DFT results

Crystal & Symmetry & System & Method & Remark & Result & observed \\
\hline
Ag$_{2}$FeGeSe$_{4}$ & Pmn2$_{1}$ & - & BLYP & not the ground state & magnetization M 0.50 μB/atom & - \\
PbSn4O9 & C2 & - & MACE-MPA-0 (machine-learned potential) & - & lowest optical-branch frequency at the BZ center (negative for an imaginary mode) 33.62 1/cm & - \\
UAl3 & Pm-3m & +2.25% uniaxial strain along [001], other dimensions held & SevenNet-0 (machine-learned potential) & not the ground state; without LO-TO splitting & ω$_{max}$(Γ) 233 1/cm & - \\
La2PdCuO6 & R-3 & - & MACE-MPA-0 (machine-learned potential) & - & bulk modulus 151 GPa & - \\
SnGe$_{5}$Se$_{5}$Te & P3m1 & - & r²SCAN & - & formation enthalpy -0.18 eV atom⁻¹ & - \\
Na$_{2}$CdBr$_{4}$ & Cmmm & -2.25% uniaxial strain along [001], other dimensions held & rSCAN & - & E$_{onset}$ (α = 10 μm⁻¹) 4.736 eV; optical reflectance for 589 nm light 9.210 %; index of refraction n for 589 nm light 1.871; extinction coefficient at 589 nm 0.000; index of refraction n for 193 nm light 2.336; extinction coefficient at 193 nm 0.439 & - \\
chalcopyrite AgInSe$_{2}$ & - & +2.4% uniaxial strain along [001] & HSE06 & - & theoretical E$_{g}$ (direct) 0.995 eV; median optical excitation energy 5.410 eV; energy relative to the unstrained structure 1.278 meV per atom; uniaxial stress (tension positive) 0.618 GPa & unstrained AgInSe2 (chalcopyrite, I-42d): band gap = 1.23 eV (100 K, optical absorption) \\
OsO$_{4}$ & I$\bar{4}$2m & - & rSCAN & doubtful & hole effective mass (harmonic mean over directions) 5.511 mₑ & - \\
La$_{3}$S$_{4}$ & R$\bar{3}$m & - & rVV10 & - & bulk modulus 38 GPa & La3S4 (I-43d): bulk modulus = 71.3 GPa (experimental value quoted in Table 1) \\
Co$_{2}$Cu$_{5}$Ni$_{5}$ & C2/m & -0.75% biaxial strain in the (001) plane & HSE06 & - & magnetization M 0.66 μB/atom & - \\
NaSeO$_{2}$F & P2$_{1}$/m & - & GGA-PBEsol & - & formation enthalpy -1.49 eV atom⁻¹ & - \\
HgMg4Se2Te3 & R3m & +1.6% uniaxial strain along [11-20] & GGA-PBEsol & - & CBM effective mass 0.11 mₑ & - \\
In$_{2}$ZrI$_{6}$ & P$\bar{3}$1m & at 3 GPa & r2SCAN+rVV10 & - & a-axis lattice constant 7.701 angstrom; c 6.277 angstrom; calculated density 5.574 g/cm^3; mean distance to the closest neighbouring atom 2.927 angstrom; average distance from the I site to its first coordination shell 2.856 angstrom & - \\
MgHgZnSe$_{3}$ & Imm2 & - & HLE17 & - & hole effective mass (harmonic mean over directions) 0.415 mₑ & - \\
Ca3In & Cmcm & - & MACE-MPA-0 (machine-learned potential) & - & Voigt–Reuss–Hill shear modulus 11.93 GPa; E$_{VRH}$ 30.76 GPa; ν$_{VRH}$ 0.289; longitudinal wave speed c$_{L}$ in a polycrystal 3.843 km/s; polycrystalline transverse sound velocity 2.092 km/s; Debye temperature (elastic) 210.8 K & - \\
Cu$_{2}$AlInO$_{4}$ & R$\bar{3}$m & on the lattice of Cu2InGaO4 & r²SCAN & doubtful & hole effective mass (harmonic mean over directions) 3.656 mₑ & - \\